DFT results

formula & space group & case & theory & result & expt. \\
\hline
triclinic Fe$_{3}$Al$_{2}$Si$_{3}$ & P$\bar{1}$ & - & B3PW91 & calculated widest DOS gap near the Fermi level E$_{F}$ 1.323 eV; calculated ε(lowest unoccupied) − ε(highest occupied) 1.323 eV & band gap = 0.18 eV (polycrystal, Arrhenius plot of resistivity) \\
Ti2NbAl3 & P-3m1 & - & DFT-PBEsol & lowest optical phonon frequency at Γ (imaginary shown as negative) 97.44 cm-1 & - \\
MgLaRhSi2 & F222 & - & MACE-MPA-0 (machine-learned potential) & Hill shear modulus 55.05 GPa; Hill Young's modulus E$_{H}$ 140.5 GPa; single-crystal elastic constant C11 149.4 GPa; single-crystal elastic constant C12 72.99 GPa; single-crystal elastic constant C13 81.11 GPa; single-crystal elastic constant C33 179.2 GPa & - \\
orthorhombic barium thiosilicate & Ama2 & antimony-on-silicon substitution, 1 of 4 replaced & r²SCAN+D3(BJ) & substitution energy E$_{sub}$ 2.76 eV & - \\
orthorhombic Mn$_{4}$RuCo$_{3}$ & Pmmm & copper-on-cobalt substitution (site 1 of 2), 1 of 12 replaced & r²SCAN+rVV10 & substitution energy E$_{sub}$ 0.21 eV & - \\
trigonal Co$_{4}$Pd & P$\bar{3}$m1 & (10$\bar{1}$0) face, slab thickness = 8.8 Å & DFT (r2SCAN) & calculated E$_{gap}$ 0.00 eV & - \\
Ba3Sr3AgZn2 & P31m & neutral Sr-on-Ba antisite, 27-atom cell & hybrid DFT (HSE06) & density of states within about 0.4 eV of the Fermi energy 0.994 states/eV per atom & - \\
tetragonal SrInN & P4/nmm & - & DFT (r2SCAN) & density of states within about 0.4 eV of the Fermi energy 0.154 states/eV per atom & - \\